Simulation summary

CaLaTaO<sub>4</sub>F<sub>2</sub> [P-1] by HSEsol -> theoretical min. direct gap 6.15 eV, mass density 6.31 g cm⁻³, E<sub>compound</sub> − E<sub>competing</sub> phases 39 meV per atom
delafossite CuGaO2 [R-3m] by HSE06 -> theoretical min. direct gap 3.82 eV; vs measured: CuGaO2 (Pna21): band gap 1.47 eV (powder, diffuse reflectance absorption edge)
HgTe [P3<sub>2</sub>21] by HSE06 -> theoretical min. direct gap 1.19 eV; vs measured: HgTe (F-43m): band gap 0.0 eV (300 K)
BeHgSi2As4 [I-4] by HSE06 -> theoretical min. direct gap 1.84 eV
Tm<sub>3</sub>AlO<sub>6</sub> [R-3] by HSE06 (remark: 4f levels left out) -> theoretical min. direct gap 6.57 eV, theoretical electronic band gap E<sub>g</sub> with SOC included 6.33 eV
Cs<sub>2</sub>BeAlTiO<sub>4</sub>(AsO<sub>4</sub>) [Pc] by HSE06 -> theoretical min. direct gap 5.25 eV, theoretical electronic band gap E<sub>g</sub> with SOC included 5.25 eV, mass density 3.80 g cm⁻³, E<sub>compound</sub> − E<sub>competing</sub> phases 42 meV per atom
Bi<sub>7</sub>Ta<sub>3</sub>O<sub>18</sub> [C2/m] by HSE06 -> theoretical min. direct gap 3.68 eV
Ni<sub>3</sub>O<sub>4</sub> [Cmmm] by HSE06 -> theoretical min. direct gap 2.53 eV, mass density 5.77 g cm⁻³, E<sub>compound</sub> − E<sub>competing</sub> phases 66 meV per atom
In<sub>3</sub>AsSe<sub>3</sub> [Pmm2] by HSE06 -> theoretical min. direct gap 1.02 eV, theoretical electronic band gap E<sub>g</sub> with SOC included 1.00 eV
BiRhO<sub>3</sub> [Cmcm] by HSE06 -> theoretical min. direct gap 2.32 eV, theoretical electronic band gap E<sub>g</sub> with SOC included 1.95 eV, mass density 9.91 g cm⁻³, E<sub>compound</sub> − E<sub>competing</sub> phases 1 meV per atom; vs measured: BiRhO3 (Pnma): band gap 1.3 eV (powder, diffuse reflectance)
KScO<sub>2</sub> [Pna2<sub>1</sub>] by HSE06 -> theoretical min. direct gap 5.15 eV
KAl<sub>3</sub>O<sub>5</sub> [P2<sub>1</sub>2<sub>1</sub>2<sub>1</sub>] by HSE06 -> theoretical min. direct gap 5.75 eV